Calculated properties

| Compound | Symmetry | System | measured | Method | Remark | Result |
|---|---|---|---|---|---|---|
| ordered Ba₀.₅Sr₀.₅PbO₃ | Fm3̄m | - | - | DFT-PBEsol | - | lowest Γ-point phonon frequency excluding acoustic modes (imaginary reported as negative) -189.9 cm-1 |
| Cs2Sn2Cl3Br3 | Pmmm | - | - | PET-OMat-S (machine-learned potential) | - | lowest Γ-point phonon frequency excluding acoustic modes (imaginary reported as negative) -98.75 cm-1 |
| ordered MoSe₀.₅Te₁.₅ | P3m1 | [112̄0] axis strained by +2%, remaining dimensions unchanged | - | PBE+D3(BJ) | - | lowest Γ-point phonon frequency excluding acoustic modes (imaginary reported as negative) 28.93 cm-1 |
| Br2 F2 Ti1 | Cmmm | +1.6% (010) biaxial strain, out-of-plane dimension fixed | - | MACE-MPA-0+D3(BJ) (machine-learned potential) | - | lowest Γ-point phonon frequency excluding acoustic modes (imaginary reported as negative) -29.08 cm-1 |
| PbCuPF | P4/mmm | - | - | PET-MAD-S 1.6 (machine-learned potential) | - | lowest Γ-point phonon frequency excluding acoustic modes (imaginary reported as negative) -81.47 cm-1 |
| Ag1 Cu2 Zn1 | Fm3̄m | - | - | PET-OMAD-S (machine-learned potential) | - | lowest Γ-point phonon frequency excluding acoustic modes (imaginary reported as negative) 146.6 cm-1 |
| B1 titanium monocarbide | - | +3% (111) biaxial strain, out-of-plane dimension fixed | - | PET-OMat-S (machine-learned potential) | - | lowest Γ-point phonon frequency excluding acoustic modes (imaginary reported as negative) 407.4 cm-1 |
| Ge4 Ni2 Pd1 Pt1 | Pm | - | - | MACE-MPA-0 (machine-learned potential) | - | lowest Γ-point phonon frequency excluding acoustic modes (imaginary reported as negative) 66.41 cm-1 |
| antiperovskite tetracobalt nitride | - | - | - | DFT-PBE | - | lowest Γ-point phonon frequency excluding acoustic modes (imaginary reported as negative) 102.3 cm-1 |
| tungstic oxide | Pm3̄m | [110] axis strained uniaxially by -1% | - | DFT-PBE | - | lowest Γ-point phonon frequency excluding acoustic modes (imaginary reported as negative) -310.2 cm-1 |
| wurtzite indium(III) arsenide | P6₃mc | - | - | GFN1-xTB (tight binding) | - | lowest Γ-point phonon frequency excluding acoustic modes (imaginary reported as negative) 15.10 cm-1 |
| Hf1 O8 Ti2 W1 | Cmm2 | - | - | SevenNet-0 (machine-learned potential) | - | lowest Γ-point phonon frequency excluding acoustic modes (imaginary reported as negative) -163.2 cm-1 |
| monoclinic indium(II) selenide | - | - | - | PET-OMAD-S+D3(BJ) (machine-learned potential) | doubtful: it relaxed to a cell whose proportions differ from the given one's by over 8% | lowest Γ-point phonon frequency excluding acoustic modes (imaginary reported as negative) 43.05 cm-1 |
| ordered Sn₀.₂₅Si₀.₇₅O₂ | Immm | - | - | DFT-r2SCAN | doubtful: two programs disagree under PBEsol | lowest Γ-point phonon frequency excluding acoustic modes (imaginary reported as negative) -48.02 cm-1 |
| Nb1 Ni1 Si1 | F4̄3m | - | - | DFT-PBE | - | lowest Γ-point phonon frequency excluding acoustic modes (imaginary reported as negative) 253.0 cm-1 |
| ordered Sn₀.₅Si₀.₂₅Ge₀.₂₅O₂ | Immm | +1% (001) biaxial strain | - | DFT-PBE | - | lowest Γ-point phonon frequency excluding acoustic modes (imaginary reported as negative) 103.2 cm-1 |
| rutile titania | P4₂/mnm | -1% (001) biaxial strain | - | Buckingham (force field) | - | lowest Γ-point phonon frequency excluding acoustic modes (imaginary reported as negative) 126.1 cm-1 |
| ordered In₀.₇₅Ga₀.₂₅Sb₀.₂₅P₀.₇₅ | R3m | - | - | PET-OMAD-S (machine-learned potential) | - | lowest Γ-point phonon frequency excluding acoustic modes (imaginary reported as negative) 52.84 cm-1 |
| PbCdSeTe | R3m | - | - | MACE-MPA-0 (machine-learned potential) | - | lowest Γ-point phonon frequency excluding acoustic modes (imaginary reported as negative) 46.49 cm-1 |
| titanium mononitride | - | [001] axis strained uniaxially by -1% | - | DFT-PBE | - | lowest Γ-point phonon frequency excluding acoustic modes (imaginary reported as negative) 502.2 cm-1 |
| 2H-copper(I) aluminate | - | -1.2% (0001) biaxial strain | - | rigid-ion Morse (force field) | - | lowest Γ-point phonon frequency excluding acoustic modes (imaginary reported as negative) -86.42 cm-1 |
| tungsten disulphide | P6₃/mmc | +3.6% (0001) biaxial strain, out-of-plane dimension fixed | unstrained WS2 (3R, R3m): electronic permittivity 6.8 (along c, 77 K, derived from reflectance at 0.83 um, liquid-nitrogen temperature); unstrained WS2 (layered, uniaxial, P63/mmc): refractive index 2.44 (at 1550 nm, along c, spectroscopic ellipsometry) | PBE+D3(BJ) | - | lowest Γ-point phonon frequency excluding acoustic modes (imaginary reported as negative) 23.85 cm-1; direction-averaged optical dielectric constant 11.95; directionally averaged long-wavelength refractive index 3.457 |
| Cd3 S5 Se1 Zn3 | P3m1 | - | - | MACE-MPA-0 (machine-learned potential) | - | lowest Γ-point phonon frequency excluding acoustic modes (imaginary reported as negative) 25.98 cm-1 |
| Cr3 Pb1 | Pm3̄n | - | - | DFT (LDA) | doubtful | lowest Γ-point phonon frequency excluding acoustic modes (imaginary reported as negative) 60.63 cm-1 |